Computed values

Calculations on alpha-silver gallium oxide in R$\bar{3}$m (-3% biaxial strain parallel to (0001), zero out-of-plane strain) with TASK yield a calculated band gap of 1.7 eV. In the lab, unstrained AgGaO2 (R-3m) shows an optical gap of 2.4 eV (powder, optical onset).
With LDA, we obtain for YScCdAg in F-43m a calculated band gap of 0.0 eV.
Calculations on ordered Cd$_{0.6}$Zn$_{0.4}$Se$_{0.4}$Te$_{0.6}$ in R3m ((0001) biaxial strain, ε = +0.75%) with LDA yield a calculated band gap of 0.2 eV.
Calculations on stannite SnCdAg$_{2}$S$_{4}$ with HSE06 yield a calculated band gap of 1.3 eV.
Calculations on ScPd$_{6}$Sb (scandium palladium antimonide) in P4/mmm with HSE06 yield a calculated band gap of 0.0 eV.
Calculations on Eu$_{2}$Cu$_{2}$In intermetallic in Immm with HSE06 yield a calculated band gap of 0.0 eV.
Calculations on CsAcTe2 in P63/mmc with DD-PBE0 yield a calculated band gap of 3.0 eV.
Calculations on MgZn$_{2}$Te$_{3}$ (magnesium zinc telluride) in P$\bar{4}$m2 with PBEsol yield a calculated band gap of 1.5 eV.
With HSE06, we obtain for HfNb$_{5}$Pd$_{2}$ intermetallic in Immm a calculated band gap of 0.0 eV.
Calculations on vacancy-ordered double perovskite rubidium hexabromotellurate with MS2 yield a calculated band gap of 2.2 eV. In experiments on Rb2TeBr6 (Fm-3m), the optical gap is 2.19 eV (optical).
With rVV10, we obtain for HgGaBr$_{4}$ (mercury gallium bromide) in P$\bar{1}$ (keeping the HgGaCl$_{4}$ lattice) a calculated band gap of 2.0 eV.
With optB88-vdW, we obtain for Ca$_{2}$Ba$_{2}$As$_{2}$O in I4/mmm a calculated band gap of 0.5 eV.
With mTASK, we obtain for ordered Sc$_{0.4}$In$_{0.2}$Al$_{0.4}$N in C2/m (+2% biaxial strain parallel to (001), zero out-of-plane strain) a calculated band gap of 2.8 eV.
Calculations on Heusler AlRu$_{2}$Ti with HSEsol+SOC yield a calculated band gap of 0.0 eV.
With HSE06, we obtain for InGeCrF$_{6}$ in P3 (uniaxially strained by +1.5% along [11$\bar{2}$0]) a calculated band gap of 3.4 eV.
With HSE06, we obtain for ordered ScTe$_{0.5}$S$_{0.5}$ in R3m ((11$\bar{2}$0) biaxial strain, ε = -1%) a calculated band gap of 0.0 eV.